Formula	Symmetry	System	Functional	Remark	Result	experimental value
Mn3Ni2AgP3	Amm2	+1.6% biaxial strain in the (001) plane	r²SCAN	-	electronic density of states near the Fermi level (within about 0.2 eV) 0.598 states/eV per atom; spin polarisation in the vicinity of the Fermi level -28.37 %; maximum local spin moment 3.400 μ_B	-
Pd3In	Pm-3m	-	GGA-PBEsol	-	electronic density of states near the Fermi level (within about 0.2 eV) 0.796 states/eV per atom; average electron speed at the Fermi level 3.564 10⁵ m/s; G<sub>Hill</sub> 48.60 GPa; VRH Young's modulus 133.3 GPa; ΔE relative to I4/mmm (form 1) 27.60 meV/atom; Poisson's ratio (Voigt–Reuss–Hill average) 0.371	-
CrMoC<sub>2</sub>	No. 166	(0001)-plane biaxial strain: +1%	DFT-LDA	-	electronic density of states near the Fermi level (within about 0.2 eV) 0.505 states/eV per atom; average electron speed at the Fermi level 3.804 10⁵ m/s; spin polarisation in the vicinity of the Fermi level 26.27 %; maximum local spin moment 1.943 μ_B	-
YbTiWO6	P4mm	-	r²SCAN	-	electronic density of states near the Fermi level (within about 0.2 eV) 0.715 states/eV per atom	-
PbHgSSe	P4/mmm	-	GGA-PBEsol	-	electronic density of states near the Fermi level (within about 0.2 eV) 0.285 states/eV per atom; average electron speed at the Fermi level 6.236 10⁵ m/s	-
Al₄BaGe₄Lu	P2/m	-	GGA-PBE	-	electronic density of states near the Fermi level (within about 0.2 eV) 0.229 states/eV per atom	-
Ta<sub>2</sub>SiSe<sub>2</sub>	-	isolated sheet	GGA-PBEsol	-	electronic density of states near the Fermi level (within about 0.2 eV) 0.330 states/eV per atom; mean 2D Young's modulus 119.5 N/m	-
CoNiSi<sub>2</sub>	No. 31	in the unit cell of CoNiGe<sub>2</sub>	r2SCAN+rVV10	-	electronic density of states near the Fermi level (within about 0.2 eV) 0.321 states/eV per atom	-
NiCuAl	I-4m2	-	GGA-PBEsol	-	electronic density of states near the Fermi level (within about 0.2 eV) 0.556 states/eV per atom; average electron speed at the Fermi level 6.915 10⁵ m/s	-
TiMoN	P3m1	-	PW91	-	electronic density of states near the Fermi level (within about 0.2 eV) 0.403 states/eV per atom; average electron speed at the Fermi level 4.930 10⁵ m/s	-
rock-salt ZrN	No. 225	(001)-plane biaxial strain: +3%	GGA-PBEsol	-	electronic density of states near the Fermi level (within about 0.2 eV) 0.342 states/eV per atom; average electron speed at the Fermi level 9.791 10⁵ m/s; strain-induced change in total energy 38.58 meV/atom; average in-plane stress (σ<sub>xx</sub> + σ<sub>yy</sub>)/2 (tensile > 0) 16.16 GPa	-
TiVO4	Cmmm	-0.8% biaxial strain in the (100) plane	PBE+U	doubtful: the run may have ended in a false, metastable or unconverged electronic or spin state	electronic density of states near the Fermi level (within about 0.2 eV) 0.366 states/eV per atom; spin polarisation in the vicinity of the Fermi level 100 %; maximum local spin moment 1.022 μ_B	-
RuMo<sub>2</sub>Si<sub>6</sub>	No. 164	under an applied pressure of 6 GPa	r²SCAN	-	electronic density of states near the Fermi level (within about 0.2 eV) 0.500 states/eV per atom	-
Au<sub>3</sub>In	No. 164	-	PBEsol+SOC	-	electronic density of states near the Fermi level (within about 0.2 eV) 0.364 states/eV per atom	-
BePbSTe	No. 160	[11-20] axis strained by +2.4%, remaining dimensions unchanged	rev-vdW-DF2	doubtful	electronic density of states near the Fermi level (within about 0.2 eV) 0.275 states/eV per atom	-
VO<sub>2</sub>(R)	-	[001] axis strained by -1.5%, remaining dimensions unchanged	GGA-PBEsol	-	electronic density of states near the Fermi level (within about 0.2 eV) 0.517 states/eV per atom; spin polarisation in the vicinity of the Fermi level 69.45 %; maximum local spin moment 0.968 μ_B; strain-induced change in total energy 3.265 meV/atom; uniaxial tensile stress (negative in compression) -6.549 GPa	-
Ir<sub>4</sub>GeSi<sub>3</sub>	No. 146	in the unit cell of Co<sub>4</sub>GeSi<sub>3</sub>	GGA-PBEsol	doubtful	electronic density of states near the Fermi level (within about 0.2 eV) 0.069 states/eV per atom	-
Ni<sub>5</sub>Zn<sub>4</sub>Ga	No. 83	-	GGA-PBE	-	electronic density of states near the Fermi level (within about 0.2 eV) 0.529 states/eV per atom	-
IrRhAl2	P4/mmm	-	GGA-PBEsol	-	electronic density of states near the Fermi level (within about 0.2 eV) 0.297 states/eV per atom; average electron speed at the Fermi level 4.528 10⁵ m/s; direction-averaged ω<sub>p</sub> 4.625 eV; basal-plane Drude plasma energy ħω_p 4.623 eV; free-carrier plasma energy in the c direction 4.627 eV; orientation-averaged ρλ product 17.59 10⁻¹⁶ Ω m²	-
Na<sub>2</sub>CdSi	No. 216	-	GGA-PBEsol	doubtful	electronic density of states near the Fermi level (within about 0.2 eV) 0.068 states/eV per atom	-
Hf<sub>3</sub>Ge<sub>2</sub>	No. 194	-	GGA-PBE	-	electronic density of states near the Fermi level (within about 0.2 eV) 0.701 states/eV per atom	-
HfNbO₆Sn₂	Fm3̄m	-	GGA-PBE	-	electronic density of states near the Fermi level (within about 0.2 eV) 0.444 states/eV per atom	-
PtPdAuIn	Pmm2	-1% biaxial strain in the (001) plane	GGA-PBEsol	-	electronic density of states near the Fermi level (within about 0.2 eV) 0.282 states/eV per atom; average electron speed at the Fermi level 8.460 10⁵ m/s	-
TiWS2Se2	-	sheet	GGA-PBE	-	electronic density of states near the Fermi level (within about 0.2 eV) 0.448 states/eV per atom	-
WMo	No. 166	in the unit cell of NbMo	GGA-PBEsol	-	electronic density of states near the Fermi level (within about 0.2 eV) 0.765 states/eV per atom	-
NiPt	No. 166	under an applied pressure of 1.5 GPa	r²SCAN	-	electronic density of states near the Fermi level (within about 0.2 eV) 0.678 states/eV per atom; average electron speed at the Fermi level 5.253 10⁵ m/s; spin polarisation in the vicinity of the Fermi level -49.67 %; maximum local spin moment 0.934 μ_B	Ni0.5Pt0.5 (alloy, Fm-3m) at ambient pressure: ordered moment = 0.28 μB (for Ni, magnetic diffuse neutron scattering)
C54 TiSi<sub>2</sub>	-	[010] axis strained by +2.4%, remaining dimensions unchanged	PW91	doubtful: the average over energy may be far from the value at the Fermi level itself, and can even change the other way	electronic density of states near the Fermi level (within about 0.2 eV) 0.382 states/eV per atom	-
Se	No. 221	-	PBE+D3(BJ)	-	electronic density of states near the Fermi level (within about 0.2 eV) 0.502 states/eV per atom; average electron speed at the Fermi level 15.70 10⁵ m/s	-
B1 LaP	-	-	WC	doubtful	electronic density of states near the Fermi level (within about 0.2 eV) 0.099 states/eV per atom	-
SnSi<sub>3</sub>C<sub>6</sub>	No. 160	in the unit cell of GeSi<sub>3</sub>C<sub>6</sub>	GFN1-xTB (tight binding)	-	electronic density of states near the Fermi level (within about 0.2 eV) 0.456 states/eV per atom	-
PdCu<sub>5</sub>Sn<sub>2</sub>	No. 6	[100] axis strained by +1%, remaining dimensions unchanged	r²SCAN	-	electronic density of states near the Fermi level (within about 0.2 eV) 0.290 states/eV per atom; strain-induced change in total energy 0.708 meV/atom; uniaxial tensile stress (negative in compression) 1.709 GPa	-
LaRu₂Ge₂	I4/mmm, tetragonal	at the lattice parameters of HoRu₂Ge₂	PBEsol+U	-	electronic density of states near the Fermi level (within about 0.2 eV) 0.462 states/eV per atom	-